Simulation summary

r2SCAN run on AgCuS (Cmcm), -2% biaxial strain in the (001) plane finished: lattice parameter a = 3.857 Å, b lattice parameter = 6.630 Å, c = 8.422 Å, crystallographic density Dx = 6.275 g/cm³, average distance from each atom to its closest neighbor = 2.291 Å, shortest S–neighbor distance in the first coordination shell = 2.212 Å [lab value: AgCuS (Cmcm): a = 4.06, b = 6.66, c = 7.99 Å (diffraction, on the paper's own axes); unstrained AgCuS (stromeyerite, Cmcm): density 6.26 g/cm³ (from X-ray cell)]
r2SCAN run on stannite-type copper cobalt tin selenide finished: lattice parameter a = 5.666 Å, c = 11.28 Å, crystallographic density Dx = 5.692 g/cm³, average distance from each atom to its closest neighbor = 2.428 Å [lab value: a = 5.671 Å (tetragonal), density 5.6699 g/cm³ (tetragonal, X-ray density)]
PBEsol run on PtNi (R-3m), no spin finished: lattice parameter a = 2.678 Å, c = 12.47 Å, crystallographic density Dx = 16.32 g/cm³, average distance from each atom to its closest neighbor = 2.591 Å
PBEsol run on CoNiAgCu (Pmm2), +1% uniaxial strain along [001] finished: lattice parameter a = 2.562 Å, b lattice parameter = 4.274 Å, c = 4.504 Å, crystallographic density Dx = 9.732 g/cm³, average distance from each atom to its closest neighbor = 2.510 Å, shortest Cu–neighbor distance in the first coordination shell = 2.556 Å